Simulation summary

| Formula | Symmetry | System | Functional | Result | expt. |
|---|---|---|---|---|---|
| Ba2Ni2Cu | #166 | spin-orbit: if heavy | linear response in r2SCAN | electron-phonon coupling λ in r2SCAN, with any correction for spin-orbit coupling 0.22 | - |
| RbLaIn4I8 | #82 | - | r2SCAN+rVV10 | energy above competing phases 45 meV/atom | - |
| silver metasilicate (Ag2SiO3) | #36 | - | HSE06 | calculated least direct gap 2.01 eV | - |
| Ca3La7Ce3N13 | R3 | temperature: 600, bands: hse06, carriers: electrons, doping: 19 | AMSET without the carriers' screening of phonons (r2SCAN's bands fitted to HSE06's, with spin-orbit coupling) | Seebeck coefficient with 10¹⁹ electrons per cm³ at 600 K by AMSET -415 μV/K; peak power factor with electrons at 600 K by AMSET 17.7 μW/(cm K²); peak power factor with electrons at 600 K by AMSET along the best axis 18.3 μW/(cm K²); ratio of the best axis's peak power factor with electrons at 600 K by AMSET to the worst axis's at that doping 1.1; peak figure of merit with electrons at 600 K for an assumed lattice 0.68 | - |
| copper aluminum oxide (CuAlO2) | #33 | - | r2SCAN+U | volume 11.1 Å³ per atom | CuAlO2 (R-3m): volume = 10.04 Å³/atom (diffraction) |
| Ni4GeSi7 | P-43m | - | r²SCAN | bulk modulus 156 GPa | - |
| Li4Zn2P2S | P-3m1 | - | r2SCAN+D4 with the gap of HSE06, with independent particles | film's extinction coefficient k at 248 nm 1.64; film's refractive index n at 248 nm 3.83 | - |
| RbK2InAs2 | #64 | - | HSE06 | calculated band gap 1.11 eV | - |